PW91 gives the (010) face of Al3P2As (space group Imm2) (5.9 Å film) (remark: doubtful: it includes the strain energy of another functional's geometry) a surface energy of 0.98 J/m².
LDA predicts that the (001) surface of FeSi-type RuSi (space group P213) (11.7 Å film) has a surface energy of 2.52 J/m².
LDA gives the (110) face of potassium (space group Im-3m) (14.8 Å film) a density of states within about 0.2 eV of the Fermi level of 0.796 states/eV per atom.
SevenNet-0+D3(BJ) (machine-learned potential) predicts that a sheet of Bi3SbTe6 (space group Pm) (2 layers) has a cleavage energy of 0.43 J/m².
PBEsol gives a vanadium atom occupying a titanium lattice site in TiYSi (space group P4/nmm) (25% V) a lattice constant a of 3.959 Å, a lattice constant c of 7.491 Å, a mean distance from the doped site to its 8 nearest neighbours of 2.710 Å and a change in volume per atom of -1.900 %.
PBE predicts that the (001) face of rock-salt aluminum arsenide (space group Fm-3m) (15.8 Å film) (remark: doubtful: it includes the strain energy of another functional's geometry) has a surface energy of 0.36 J/m².
PBEsol predicts that the (11-20) face of NbTiN2 (space group P-6m2) (8.8 Å film) (remark: doubtful: it includes the strain energy of another functional's geometry) has a surface energy of 2.97 J/m².
PBE gives the (100) surface of HfNi2Si2 (space group I4/mmm) (5.6 Å film) a density of states within about 0.2 eV of the Fermi level of 0.773 states/eV per atom.
r2SCAN predicts that a neutral C vacancy (site 3 of 3) in SnSi5C6 (space group P31m) (36-atom cell, from the pure elements) has a formation energy of 3.92 eV.
WC gives the (110) face of Rb2BrI (space group P4/mmm) (17.7 Å film) an electron affinity of 1.73 eV.
PBE+D3 predicts that Ge substituting for Ga in Ga (space group Cmce) (1 in 32) (remark: doubtful) has a density of states within about 0.4 eV of the Fermi level of 0.240 states/eV per atom.
Experiment gives MgTiO3 (R-3) a bulk modulus of 161 GPa (single crystal, high-pressure single-crystal X-ray diffraction). MACE-MPA-0 (machine-learned potential) predicts that magnesium titanate (space group C2/m) has a bulk modulus of 149 GPa.